When Ba$_{2}$In$_{2}$O$_{5}$ (C2/c, monoclinic) is calculated with SG4, the computed widest gap in the density of states around E$_{F}$ is 0.887 eV and the computed E$_{gap}$ (HOMO-LUMO) is 0.887 eV. Experiment gives Ba2In2O5 (Ima2) an optical gap of 2.94 eV (at an unstated temperature, by diffuse reflectance spectroscopy, on a polycrystal). We ran HISS on the La$_{4}$YSn$_{3}$ (101) surface (I4/mcm, tetragonal) (5.6 Å thick) and found that its E$_{vac}$ − E$_{F}$ is 3.06 eV. When Pd9AuIn2 (P4/mmm) is calculated with r2SCAN meta-GGA, the lattice parameter a is 4.004 angstrom and the lattice constant c is 11.89 angstrom. When a neutral tin vacancy (V$_\text{Sn}$) (8-fold site) in HfSn$_{2}$SiO$_{8}$ (I-4m2, tetragonal) (48-atom host supercell) is calculated with r2SCAN meta-GGA, the total spin magnetic moment of the cell is 4 μ_B and the maximum spin magnetic moment on a single atom is 0.399 μ_B. We ran HSE06 hybrid DFT on the InSnBr$_{3}$ (10-11) surface (R-3, rhombohedral) (12.8 Å thick) and found that its computed band gap is 2.46 eV. When Ga$_{5}$Al$_{2}$N$_{7}$ (Imm2, orthorhombic) is calculated with r²SCAN+SOC (remark: doubtful: it includes the strain energy of another functional's geometry), the E$_{f}$ is -0.92 eV atom⁻¹. We ran HSE06 hybrid DFT on Y3Ru2In (P4/mmm) (remark: doubtful: it includes the strain energy of another functional's geometry) and found that its E$_{f}$ is -0.55 eV atom⁻¹. When substitutional zinc on the niobium site (Zn$_\text{Nb}$) (6-fold site) in Nb$_{3}$Si$_{2}$ (P4/mbm, tetragonal) (1 of 18 replaced) is calculated with rev-vdW-DF2, the DOS within ~0.4 eV of E$_{F}$ is 0.527 states/eV per atom.